| Compound | Space group | System | Theory | Result | experiment |
|---|---|---|---|---|---|
| Rb3AuO2 | R-3c, No. 167 | cadmium substitutional on gold, 1 in every 4 substituted | PBE | lattice parameter along the a axis 8.476 angstrom; cell length c 15.78 angstrom; ⟨dNN⟩ (dopant site, 2-fold coordination) 2.104 angstrom; relative change in volume per atom 3.671 % | - |
| beta-K2CO3 | - | boron substitutional on carbon, 25% B doping | PBEsol | total spin magnetic moment of the cell 0.992 μB; largest local magnetic moment (spin contribution) 0.189 μB | - |
| ZrSiTe | P4/nmm, No. 129 | (100) slab, 20.4-Å-thick slab | PBE | vacuum work function 4.23 eV | - |
| Sb2Se3 | Pnma, No. 62 | sheet, layer count 1 | PBE+D3(BJ) | electron affinity (EA) 4.36 eV | Sb2Se3 (Pnma): electron affinity 4.15 eV |
| Ba2NaOsO6 | Fm-3m, No. 225 | - | r2SCAN | largest local magnetic moment (spin contribution) 0.451 μB | - |
| defect chalcopyrite MnGa2S4 | - | - | PBE | lattice parameter along the a axis 5.481 angstrom; cell length c 10.47 angstrom | a = 5.46 Å (single crystal, X-ray diffraction) |
| NaBS2 | P21/c, No. 14 | (010) slab, 8.2-Å-thick slab | PBEsol | ⟨dNN⟩ 1.989 angstrom; film thickness t from the outermost nuclear positions 8.724 angstrom; shortest interatomic distance 1.640 angstrom | - |
| Sc3InAlN5 | Imm2 | - | PET-OMat-S (machine-learned potential) | lowest zone-centre optic mode frequency (negative when imaginary) -119.4 1/cm | - |